{"formula": "AuNb6Ta", "sg": "Pm-3", "xc": "HSE06", "calculated energy band gap [eV]": 0.0}
{"formula": "In3CuLa", "sg": "I4mm", "xc": "r2SCAN", "intrinsic resistivity at 300 K [μΩ cm]": 21}
{"formula": "Zr3Te", "sg": "Pm-3m", "case": "in the Ti3Te lattice", "xc": "optB88-vdW", "D(E) averaged from about 0.2 eV below to about 0.2 eV above EF [states/eV per atom]": 1.081}
{"formula": "CdAuLaSb2", "sg": "P3m1", "case": "in the LaAuZnSb2 lattice", "xc": "PBEsol", "minimum optical phonon frequency ω_min at the Γ point (imaginary modes negative) [1/cm]": 50.05}
{"formula": "Ga2ZnCu2Se5", "sg": "Cm", "xc": "r2SCANh", "calculated minimum vertical band gap [eV]": 0.907}
{"formula": "ReB2-type RuB2", "sg": "P63/mmc", "xc": "r2SCAN", "minimum optical phonon frequency ω_min at the Γ point (imaginary modes negative) [1/cm]": 178.7}
{"formula": "Sn2Ag2CaBa", "sg": "Imm2", "case": "(100) plane strained biaxially by -2.25%, remaining dimensions unchanged", "xc": "r2SCAN", "remark": "without LO-TO splitting", "top zone-centre optical mode [1/cm]": 165}
{"formula": "WNb2TaO6", "sg": "R3", "xc": "r2SCAN", "theoretical density [g cm⁻³]": 9.516, "mean NN distance [angstrom]": 2.093, "lattice parameter a [angstrom]": 4.844, "length of lattice vector c [angstrom]": 16.65, "average distance from Nb to its 6 nearest neighbors [angstrom]": 2.139, "average distance from Ta to its 6 nearest neighbors [angstrom]": 2.105}
{"formula": "Cu2GaAlSe4", "sg": "I-4", "case": "+3.6% shear strain between [110] and [001]", "xc": "PBEsol", "energy difference ΔE with respect to the unstrained lattice [meV/atom]": 3.576, "shearing stress [GPa]": 1.488}
{"formula": "GaPt6Mg", "sg": "P4/mmm", "xc": "PBEsol", "C33 [GPa]": 315.0, "C44 [GPa]": 117.7, "ν (Hill average)": 0.324, "polycrystalline longitudinal sound velocity [km s⁻¹]": 4.457, "transverse sound velocity vt of the polycrystalline aggregate [km s⁻¹]": 2.274, "Debye temperature from elastic wave velocities [K]": 308.8}
{"formula": "BaCaCd2Ag2", "sg": "P-3m1", "xc": "PBEsol", "remark": "doubtful", "c-axis Drude plasma frequency [eV]": 2.986}
{"formula": "AlGaSe2", "sg": "P-6m2", "xc": "HSE06+D3", "calculated energy band gap [eV]": 2.0}
{"formula": "NiPt5", "sg": "Amm2", "xc": "optPBE-vdW", "net magnetization [μ_B/atom]": 0.4}
{"formula": "Mo2NbTaP4", "sg": "Amm2", "xc": "r2SCAN", "D(E) averaged from about 0.2 eV below to about 0.2 eV above EF [states/eV per atom]": 0.449}
{"formula": "ZrAg2TeO6", "sg": "R3", "xc": "r2SCAN+D3(BJ)-ATM", "remark": "doubtful", "mh* (harmonic average over directions) [m_e]": 2.587}
{"formula": "rock-salt HfN", "sg": "Fm-3m", "case": "+1.6% uniaxial strain along [111]", "xc": "r2SCAN", "remark": "doubtful: the differences between the cells may be largely numerical noise or rounding", "direction-averaged ωp [eV]": 9.196, "experimental value": "HfN (Fm-3m): plasma energy = 7.3 eV (film, 295 K, Drude-Lorentz fit to published optical spectra)"}
{"formula": "CuInTe2", "sg": "I-42d", "xc": "HISS", "calculated energy band gap [eV]": 1.3, "experimental value": "band gap = 1.0 eV"}
{"formula": "NaGeO6I", "sg": "P312", "xc": "PBEsol+D3(BJ)", "remark": "doubtful", "mh* (harmonic average over directions) [m_e]": 4.476}
{"formula": "Ni2Y2Te", "sg": "P-6m2", "case": "+2% equibiaxial strain in (0001)", "xc": "PBEsol", "atomic volume [Å³ per atom]": 22}
{"formula": "BeSe", "sg": "P42/mnm", "xc": "PBEsol+D3(BJ)", "calculated energy band gap [eV]": 2.8, "experimental value": "BeSe (adamantine, F-43m): band gap = 4.3 eV (300 K)"}
{"formula": "Al3InSbAs3", "sg": "P3m1", "case": "-3% equibiaxial strain in (10-10)", "xc": "optB88-vdW", "calculated energy band gap [eV]": 0.3}
{"formula": "HfCl2", "sg": "R3m", "xc": "PET-OMat-S+D3(BJ) (machine-learned potential)", "atomic volume [Å³ per atom]": 21}
{"formula": "hcp Cd", "case": "pressure: 6 GPa", "xc": "PBEsol", "remark": "doubtful: the k-mesh, or the interpolation on it, may be too coarse", "intrinsic resistivity at 300 K [μΩ cm]": 6, "experimental value": "Cd (P63/mmc) at ambient pressure: resistivity = 6.83 μΩ cm (273 K, electrodeposit)"}
{"formula": "MgAg2GeTe4", "sg": "I-4", "xc": "LDA", "remark": "without LO-TO splitting", "top zone-centre optical mode [1/cm]": 263}
{"formula": "SnSiGe2", "sg": "P-4m2", "case": "pressure: 2 GPa", "xc": "PBEsol on HSE06 bands + spin-orbit coupling", "remark": "doubtful", "hole drift mobility μp (∥ c, T = 300 K) [cm²/(V s)]": 3172}
{"formula": "beta-PbO2", "sg": "P42/mnm", "xc": "LDA", "remark": "without LO-TO splitting", "top zone-centre optical mode [1/cm]": 668, "experimental value": "highest zone-centre phonon = 653 cm⁻¹ (Raman)"}
{"formula": "K2Cd2STe2", "sg": "C2/m", "xc": "N12-SX", "calculated energy band gap [eV]": 2.4}
{"formula": "HfCs2Cl4Br2", "sg": "I4/mmm", "xc": "TM", "calculated minimum vertical band gap [eV]": 3.696}
{"formula": "orthorhombic IrV", "xc": "SevenNet-l3i5 (machine-learned potential)", "remark": "doubtful: it relaxed to a cell whose proportions differ from the given one's by over 8%", "atomic volume [Å³ per atom]": 14, "experimental value": "volume = 13.67 Å³/atom (diffraction)"}
{"formula": "Cu3Ru2", "sg": "I4/mmm", "xc": "r2SCAN", "theoretical density [g cm⁻³]": 10.47, "mean NN distance [angstrom]": 2.540, "lattice parameter a [angstrom]": 2.540, "length of lattice vector c [angstrom]": 19.30, "average distance from the Cu site to its 14 nearest neighbors [angstrom]": 2.738}
{"formula": "Sr2LuBiO6", "sg": "Fm-3m", "xc": "r2SCAN", "mean high-frequency relative permittivity": 4.247, "n∞ (orientational average)": 2.061, "optical birefringence (extraordinary minus ordinary)": 0.000}
{"formula": "hexagonal CdTe", "case": "-1% uniaxial deformation along [0001]", "xc": "SCAN", "energy difference ΔE with respect to the unstrained lattice [meV/atom]": 0.413, "applied uniaxial stress (σ > 0 for tension) [GPa]": -0.525}